Simulation summary

With DFT (PBEsol), we obtain for monoclinic KHClI (Pm) (under an applied pressure of 2 GPa) a lowest optical phonon at the zone centre (negative if imaginary) of 52.85 cm⁻¹, a mean electronic relative permittivity of 3.376 and a long-wavelength refractive index (mean over directions) of 1.837.
With BLYP, we obtain for rhombohedral Cd<sub>3</sub>Mg<sub>2</sub>S<sub>3</sub>Se<sub>2</sub> (R3m) a lowest optical phonon at the zone centre (negative if imaginary) of 27.56 cm⁻¹.
Calculations on tetragonal AlPd<sub>2</sub>Nb (P4/mmm) with DFT (PBEsol) yield a lowest optical phonon at the zone centre (negative if imaginary) of 116.6 cm⁻¹, a resistivity from phonons at 300 K (in the basal plane) of 13.32 μΩ cm, a resistivity from phonons at 300 K (along c) of 19.38 μΩ cm, an electron-phonon coupling constant λ of 0.416 and an electrons' mean free path at 300 K of 7.598 nm.
With r2SCAN+D3(BJ), we obtain for rhombohedral MoS<sub>2</sub> (uniaxial [0001] strain of +1%) a lowest optical phonon at the zone centre (negative if imaginary) of 288.5 cm⁻¹, a mean lattice thermal conductivity at 300 K of 67.99 W/(m K), a lattice thermal conductivity across the c axis at 300 K of 100.6 W/(m K), a lattice thermal conductivity along the c axis at 300 K of 2.822 W/(m K) and a mean lattice thermal conductivity at 300 K with a single isotope of each element of 80.62 W/(m K). Experimentally, unstrained MoS2 (P63/mmc) has a thermal conductivity of 52 W/(m K) (298 K, few-layer), a thermal conductivity of 50 W/(m K) (in the basal plane, bulk) and a thermal conductivity of 4.75 W/(m K) (along c, 295 K, time-domain thermoreflectance).
Calculations on tetragonal Mg<sub>2</sub>Sr<sub>2</sub>SiGe (P4mm) with PET-MAD-S 1.6 (machine-learned potential) yield a lowest optical phonon at the zone centre (negative if imaginary) of 99.27 cm⁻¹.
With DFT (PBEsol), we obtain for tetragonal GaRhBa (P4/nmm) a lowest optical phonon at the zone centre (negative if imaginary) of 61.12 cm⁻¹.
Calculations on orthorhombic PbCsBr<sub>3</sub> with HISS yield a lowest optical phonon at the zone centre (negative if imaginary) of 17.84 cm⁻¹.
With hybrid DFT (HSE06), we obtain for tetragonal Al<sub>3</sub>NiLa (I-4m2) a lowest optical phonon at the zone centre (negative if imaginary) of 47.11 cm⁻¹.
Calculations on wolframite-type MoNiO<sub>4</sub> (P2/c) ([100] axis strained by +2.4%, remaining dimensions unchanged) with PET-OMat-S (machine-learned potential) (remark: not the ground state) yield a lowest optical phonon at the zone centre (negative if imaginary) of 102.2 cm⁻¹.
Calculations on tetragonal AgRbGe<sub>2</sub> (P4/mmm) with DFT (r2SCAN) yield a lowest optical phonon at the zone centre (negative if imaginary) of -28.05 cm⁻¹.
With PET-OMat-S (machine-learned potential), we obtain for trigonal MgSb<sub>2</sub>C<sub>2</sub> (P-3m1) a lowest optical phonon at the zone centre (negative if imaginary) of 55.39 cm⁻¹.
With hybrid DFT (HSE06), we obtain for chalcopyrite CdGeP<sub>2</sub> (I-42d) (ε<sub>biax</sub> = +1% in the (001) plane, all other strains zero) a lowest optical phonon at the zone centre (negative if imaginary) of 68.09 cm⁻¹.
Calculations on tetragonal Sn<sub>4</sub>PtIr (P4/mmm) ((001) in-plane biaxial strain of +0.8%) with PET-OMat-S (machine-learned potential) yield a lowest optical phonon at the zone centre (negative if imaginary) of 74.14 cm⁻¹.
Calculations on W2TiSiC4 (P3m1) (+1% biaxial strain in the (0001) plane) with PET-MAD-S 1.6 (machine-learned potential) yield a lowest optical phonon at the zone centre (negative if imaginary) of 71.01 cm⁻¹.
With DFT (r2SCAN), we obtain for CdSeO4 (Pmn21) a lowest optical phonon at the zone centre (negative if imaginary) of 65.29 cm⁻¹, a mean lattice thermal conductivity at 300 K of 1.782 W/(m K) and a mean lattice thermal conductivity at 300 K with a single isotope of each element of 1.788 W/(m K).
Calculations on Sc4InAl (P-6m2) with DFT (r2SCAN) yield a lowest optical phonon at the zone centre (negative if imaginary) of 80.72 cm⁻¹.
Calculations on zinc-blende AlP (F-43m) (-1% uniaxial strain along [110]) with DFT (r2SCAN) yield a lowest optical phonon at the zone centre (negative if imaginary) of 440.8 cm⁻¹, a mean lattice thermal conductivity at 300 K of 109.8 W/(m K) and a mean lattice thermal conductivity at 300 K with a single isotope of each element of 109.8 W/(m K). In experiments on unstrained AlP (zincblende, F-43m), the thermal conductivity is 0.9 W/(cm K).
With hybrid DFT (HSE06), we obtain for Pb4Si3C (P3m1) a lowest optical phonon at the zone centre (negative if imaginary) of 30.88 cm⁻¹.
Calculations on tetragonal Ga<sub>2</sub>InP<sub>2</sub>As (I-4m2) (under an applied pressure of 2 GPa) with PET-MAD-S 1.6 (machine-learned potential) yield a lowest optical phonon at the zone centre (negative if imaginary) of 72.40 cm⁻¹, a mean lattice thermal conductivity at 300 K of 33.40 W/(m K), a lattice thermal conductivity across the c axis at 300 K of 36.41 W/(m K) and a mean lattice thermal conductivity at 300 K with a single isotope of each element of 34.03 W/(m K).
Calculations on orthorhombic AlGa<sub>2</sub>InAs<sub>4</sub> (Pmm2) ((100) in-plane biaxial strain of +2.4%) with SevenNet-0 (machine-learned potential) yield a lowest optical phonon at the zone centre (negative if imaginary) of 52.00 cm⁻¹.
Calculations on orthorhombic Al<sub>2</sub>GaYN<sub>4</sub> (Pmm2) with DFT (r2SCAN) yield a lowest optical phonon at the zone centre (negative if imaginary) of 131.2 cm⁻¹, a mean electronic relative permittivity of 5.401 and a long-wavelength refractive index (mean over directions) of 2.324.
Calculations on Ni2RhAl (P4/mmm) with PET-OMat-S (machine-learned potential) yield a lowest optical phonon at the zone centre (negative if imaginary) of 164.4 cm⁻¹.
Calculations on Mg3CdO4 (R-3m) with DFT (LDA) yield a lowest optical phonon at the zone centre (negative if imaginary) of 121.2 cm⁻¹.
With DFT (PBEsol), we obtain for hexagonal ZnO (P6<sub>3</sub>mc) ((11-20) in-plane biaxial strain of +0.5%) a lowest optical phonon at the zone centre (negative if imaginary) of 29.80 cm⁻¹.